Calculated properties

Sr3Al2As4 in No. 15 (at p = 0.5 GPa) was studied in DFT-PBEsol, where its volume equals 26 Å³/atom.
Within DFT (r2SCAN), BeCN2 in No. 119 (remark: without LO-TO splitting) is found to have a highest zone-center phonon of 2184 cm-1.
Within PET-OMAD-S (machine-learned potential), L12 Pt3Al (-3.6% biaxial (001) strain at constant perpendicular cell length) (remark: without LO-TO splitting) is found to have a highest zone-center phonon of 271 cm-1.
TiCuAl2 in No. 123 was studied in PET-OMAD-S (machine-learned potential), where its volume equals 14 Å³/atom.
Y2AgGe in Amm2 (on the lattice of Y2AgSi) was studied in DFT-PBEsol, where its density of states within about 0.2 eV of the Fermi level equals 0.757 states/eV per atom, its mean Fermi velocity equals 2.630 10⁵ m/s, its Drude plasma energy (mean over directions) equals 2.524 eV and its resistivity times mean free path, ρλ (mean over directions) equals 26.20 10⁻¹⁶ Ω m².
Within DFT (r2SCAN), Mg4ZnSe5 in R3m (+3% uniaxial strain along [1-100], other dimensions held) is found to have an energy relative to the unstrained cell of 5.815 meV/atom and a uniaxial stress, positive in tension of 2.393 GPa.
Within PET-OMat-S (machine-learned potential), ilmenite-type sodium metaniobate in No. 148 is found to have a volume of 14 Å³/atom. When it is measured, the volume is 12.83 Å³/atom (diffraction).
SrMg2H6 in No. 162 was studied in DFT (r2SCAN), where its formation energy equals -0.4 eV/atom.
Within DFT (LDA), AuIn in P63/mmc is found to have a volume of 21 Å³/atom.
vanadium(II) oxide in No. 129 was studied in DFT (LDA), where its lowest optical phonon at the zone centre (negative if imaginary) equals 143.1 cm⁻¹.
zinc metatitanate in No. 36 (uniaxially strained by +3% along [010], zero transverse strain) was studied in optB86b-vdW, where its energy relative to the unstrained cell equals 5.445 meV/atom and its uniaxial stress, positive in tension equals 5.683 GPa.
YLi5F8 in No. 119 (in the LaLi5F8 lattice) was studied in DFT (r2SCAN), where its lowest optical phonon at the zone centre (negative if imaginary) equals -69.43 cm⁻¹.
Within hybrid DFT (HSE06), CuGa2AsS2 in No. 119 (+1% strain applied along the [100] axis) is found to have a calculated band gap of 1.1 eV.
Within DFT (r2SCAN), Be3HgTe4 in No. 215 ((110)-plane biaxial strain: +3%) (remark: without LO-TO splitting) is found to have a highest zone-center phonon of 454 cm-1.
Hf2VC in No. 194 was studied in r²SCAN+D3(BJ), where its volume equals 16 Å³/atom.
Within hybrid DFT (HSE06), ordered In0.25Ga0.5Al0.25As in No. 156 is found to have a calculated band gap of 1.1 eV.